Simulation summary

formula; symmetry; system; method; remark; result; measured
tetragonal Zr3As; I-4; with the lattice vectors of Zr3Sb; r²SCAN; -; "avg. NN distance rNN 2.867 Å; mean bond length between the As site and its 9 nearest neighbours 2.958 Å"; -
tetragonal Ta2Nb3; I4/mmm; -; PET-OMat-S (machine-learned potential); -; "elastic stiffness coefficient c44 4.65 GPa; Poisson's ratio (Hill) 0.464; isotropic aggregate VP 4.065 km s⁻¹; vt (polycrystal) 1.060 km s⁻¹; Debye temperature from elastic wave velocities 136.7 K"; Nb0.6Ta0.4 (alloy, Im-3m): Debye temperature = 260 K
orthorhombic Hf2N2BrI; Pmm2; -; PET-OMAD-S+D3(BJ) (machine-learned potential); -; "shear modulus (VRH average) 34.38 GPa; polycrystalline Young's modulus (Hill) 84.26 GPa; Poisson's ratio (Hill) 0.226"; -
tetragonal Zr2RuGe2; P4/mbm; -; r²SCAN+SOC; -; mean atomic volume 17.5 Å³/atom; -
cubic MoMnFeAl; F-43m; -; r²SCAN; without LO-TO splitting; top zone-centre optical mode 362 cm^-1; -
monoclinic ZrTi2SnSe8; P2; -; r²SCAN+D3(BJ); -; mean atomic volume 24.1 Å³/atom; -
monoclinic Hf2Pt3SSe9; Cm; -; rev-vdW-DF2; doubtful: the gap is so narrow that the bands may be inverted; reciprocal of the direction-averaged inverse hole effective mass 0.677 m₀; -
orthorhombic Co2AgRu4; Imm2; -; PBEsol; -; heat of formation 0.27 eV atom⁻¹; -
rhombohedral Sc3Y2Al2N7; R3m; -; PBEsol; -; heat of formation -1.66 eV atom⁻¹; -
tetragonal CoSn2; I4/mcm; +0.8% equibiaxial strain in (100); r²SCAN; -; "unit cell dimension c 5.475 Å; mass per unit volume 8.983 g/cm^3; avg. NN distance rNN 2.716 Å; shortest Co–X distance (X in the first shell) 2.716 Å; maximum first-shell bond length around cobalt 2.738 Å; ε⊥ (normal to the (100) plane) -0.420 %"; unstrained CoSn2 (I4/mcm): a = 6.364, c = 5.452 Å (single crystal, 300 K, synchrotron single-crystal X-ray diffraction)
hexagonal MgTiTe2; P63/mmc; -; PET-OMat-S (machine-learned potential); -; lowest zone-centre optic mode frequency (negative when imaginary) 51.66 cm^-1; -
tetragonal LaPdAuSn2; P4/nmm; -; PBEsol; -; heat of formation -0.79 eV atom⁻¹; -